Computed values

Task: estimate the DFT-PBEsol result for rhombohedral Cs$_{4}$TiGeCl$_{12}$ (space group R$\bar{3}$m) (remark: doubtful).
Answer: m$_{h}$* (harmonic average over directions) 1.953 m₀

Task: estimate the PET-OMAD-S (machine-learned potential) result for cubic NbTe$_{2}$ (niobium ditelluride) (space group Pa$\bar{3}$) (remark: doubtful: it includes the strain energy of another functional's geometry).
Answer: E − E_1T 369.6 meV atom⁻¹

Task: estimate the DFT-PBEsol result for tetragonal Hf$_{3}$SnO$_{8}$ (space group P$\bar{4}$m2) (at 6 gigapascals).
Answer: conduction-band effective mass 0.44 m₀

Q: What does DFT-r2SCAN give for monoclinic Pt$_{2}$Ni$_{2}$SiGe$_{3}$ (space group Pm) (biaxial ε$_{∥}$ = +1.5%, (010) plane)?
A: The mean atomic volume is 14.8 Å^3/atom.

Task: estimate the GFN1-xTB (tight binding) result for trigonal PbSi$_{4}$C$_{3}$Ge$_{2}$ (space group P3m1) (keeping the SnSi$_{4}$C$_{3}$Ge$_{2}$ lattice).
Answer: average DOS within approximately ±0.2 eV of the Fermi level 0.185 states/eV per atom

Q: What does DFT (LDA) give for monoclinic Ni$_{2}$Cu$_{3}$ (space group C2/m) (-2% uniaxial strain parallel to [100]) (remark: doubtful: the average over energy may be far from the value at the Fermi level itself, and can even change the other way)?
A: The average DOS within approximately ±0.2 eV of the Fermi level is 0.811 states/eV per atom.

Q: What does optB88-vdW give for orthorhombic GaAlSb$_{2}$ (space group Ima2)?
A: The m$_{h}$* (harmonic average over directions) is 0.102 m₀.

Task: estimate the MACE-MPA-0 (machine-learned potential) result for rock-salt ZrO (space group Fm-3m).
Answer: G$_{Hill}$ 61.01 GPa, Young's modulus (Voigt–Reuss–Hill average) 170.6 GPa, C$_{11}$ 378.8 GPa, C$_{12}$ 230.7 GPa and C$_{44}$ 53.58 GPa

Q: What does DFT-PBE give for monoclinic MgMnSe$_{2}$ (space group Cm) (biaxial ε$_{∥}$ = +1%, (001) plane)?
A: The total magnetic moment per atom is 1.25 μ_B/atom.

Task: estimate the PBE+U result for monoclinic RbNa$_{7}$Ni$_{2}$O$_{6}$ (space group C2/m).
Answer: ΔH$_{f}$ -1.37 eV per atom

In the lab, WSe2 (P63/mmc) shows a Debye temperature of 235 K (polycrystal, calorimetric, relaxation calorimetry).
Q: What does GFN1-xTB (tight binding) give for cubic WSe$_{2}$ (tungsten diselenide) (space group Pa$\bar{3}$)?
A: The speed of sound (shear waves, polycrystal) is 2.420 km/s and the Debye temperature (elastic) is 304.6 K.

Task: estimate the PET-OMat-S (machine-learned potential) result for hexagonal W$_{5}$Ge$_{3}$ (space group P6$_{3}$/mcm).
Answer: C$_{44}$ 47.69 GPa, Poisson's ratio (Voigt–Reuss–Hill average) 0.374, speed of sound (longitudinal, polycrystalline) 4.418 km/s, speed of sound (shear waves, polycrystal) 1.980 km/s and Debye temperature (elastic) 265.8 K

Q: What does DFT-PBEsol give for orthorhombic FeSeS (space group Pmn2$_{1}$) (remark: without LO-TO splitting)?
A: The top zone-centre optical mode is 413 cm^-1.

In the lab, InP (P63mc) shows a = 4.142, c = 6.801 Å (nanostructure, X-ray diffraction). In the lab, unstrained InP (F-43m) shows a density of 4.79 g/cm³ (300 K).
Q: What does DFT-PBE give for wurtzite indium phosphide (space group P6$_{3}$mc) (+4.5% uniaxial strain parallel to [0001])?
A: The cell parameter a is 4.168 Å, the unit-cell parameter c is 7.206 Å, the ρ is 4.465 g/cm³, the mean nearest-neighbour distance is 2.588 Å, the minimum first-shell distance around P is 2.588 Å and the maximum first-shell bond length around phosphorus is 2.652 Å.

Q: What does DFT-r2SCAN give for cubic Ir$_{3}$Pt (space group Pm$\bar{3}$m)?
A: The Poisson's ratio (Voigt–Reuss–Hill average) is 0.277, the speed of sound (longitudinal, polycrystalline) is 5.184 km/s, the speed of sound (shear waves, polycrystal) is 2.881 km/s and the Debye temperature (elastic) is 392.2 K.

As measured, Fe (Im-3m) has a shear modulus of 81.6 GPa (293 K), a Young's modulus of 211.4 GPa (293 K, soft iron) and a C11 of 234 GPa (single crystal, 300 K).
Q: What does DFT-r2SCAN give for bcc iron?
A: The average DOS within approximately ±0.2 eV of the Fermi level is 0.737 states/eV per atom, the ⟨v$_{F}$⟩ is 4.565 10⁵ m/s, the spin polarization P close to the Fermi level is -66.38 %, the G$_{Hill}$ is 68.89 GPa, the Young's modulus (Voigt–Reuss–Hill average) is 182.7 GPa and the C$_{11}$ is 221.3 GPa.

Task: estimate the DFT-PBE result for L12 ScPd$_{3}$ (space group Pm$\bar{3}$m).
Answer: bulk elastic modulus 145 GPa

Task: estimate the DFT (LDA) result for orthorhombic Zr$_{2}$CSi (space group Pmmn) (at 4.5 gigapascals).
Answer: computed band gap E$_{g}$ 0.00 eV

Task: estimate the DFT-PBE result for trigonal Mo$_{2}$Cr$_{2}$CN$_{3}$ (space group P3m1) ((10$\bar{1}$0) in-plane biaxial strain of +1.5%, no out-of-plane cell relaxation) (remark: doubtful).
Answer: average DOS within approximately ±0.2 eV of the Fermi level 0.515 states/eV per atom, ΔE vs. the undeformed cell 10.73 meV atom⁻¹ and mean biaxial stress (tension positive) 12.15 GPa

Task: estimate the DFT-HSE06 result for tetragonal CaBaTi$_{2}$O$_{6}$ (space group P4mm) (keeping the CaPbTi$_{2}$O$_{6}$ lattice).
Answer: computed band gap E$_{g}$ 3.24 eV

Task: estimate the DFT-PBEsol result for RbNiCl3 (space group P63/mmc) (-3% biaxial strain in the (0001) plane).
Answer: strain along the (0001) plane normal 1.034 %

Q: What does WC give for orthorhombic PdAuSn$_{8}$ (space group C222)?
A: The ΔH$_{f}$ is -0.20 eV per atom.

Q: What does WC give for orthorhombic Ti$_{2}$SnGeO$_{8}$ (space group Cmm2) (keeping the Hf$_{2}$SnGeO$_{8}$ lattice)?
A: The computed band gap E$_{g}$ is 1.26 eV.

Task: estimate the DFT-PBE result for monoclinic Pt$_{2}$SSe$_{3}$ (space group Cm) (remark: doubtful).
Answer: average DOS within approximately ±0.2 eV of the Fermi level 0.161 states/eV per atom

Task: estimate the rev-vdW-DF2 result for CrAlO2Cl2 (space group Pmm2) (+3% uniaxial strain along [010]).
Answer: maximum first-shell bond length around chlorine 2.315 Å and mean transverse strain ε$_{trans}$ -0.696 %

Q: What does DFT-PBE give for rhombohedral LaNdBi$_{2}$ (space group R$\bar{3}$m) (biaxial ε$_{∥}$ = +3%, (0001) plane)?
A: The cell parameter a is 4.803 Å, the unit-cell parameter c is 22.23 Å, the ρ is 7.862 g/cm³, the mean nearest-neighbour distance is 3.329 Å, the minimum first-shell distance around La is 3.347 Å and the maximum first-shell bond length around lanthanum is 3.347 Å.

Q: What does MACE-MPA-0 (machine-learned potential) give for trigonal GaAlPSb (space group P3m1) (strained +2.25% in shear between [1$\bar{1}$00] and [0001])?
A: The frequency of the lowest Γ-point optical mode (negative values denote imaginary frequencies) is 65.06 cm^-1.

When Rb2TeCl6 (Fm-3m) is measured, the optical gap is 2.38 eV (300 K, diffuse reflectance).
Task: estimate the DFT-PBEsol result for vacancy-ordered double perovskite rubidium hexachlorotellurate.
Answer: computed band gap E$_{g}$ 2.46 eV

Q: What does DFT-PBEsol give for Zr3Cu (space group Pm-3m) (-1.5% uniaxial strain along [111])?
A: The mean atomic volume is 19.1 Å^3/atom.

Q: What does DFT-PBEsol give for rhombohedral Ga$_{7}$P$_{4}$As$_{3}$ (space group R3)?
A: The cell parameter a is 10.35 Å, the unit-cell parameter c is 9.579 Å, the ρ is 4.695 g/cm³, the mean nearest-neighbour distance is 2.375 Å, the minimum first-shell distance around P is 2.357 Å and the maximum first-shell bond length around phosphorus is 2.374 Å.

Q: What does DFT-r2SCAN give for orthorhombic IrWO$_{5}$ (space group Amm2) (biaxial ε$_{∥}$ = +1.6%, (001) plane)?
A: The mean atomic volume is 13.5 Å^3/atom.

Q: What does DFT-PBE give for rhombohedral B$_{2}$NSb (space group R3m)?
A: The mean atomic volume is 12.3 Å^3/atom.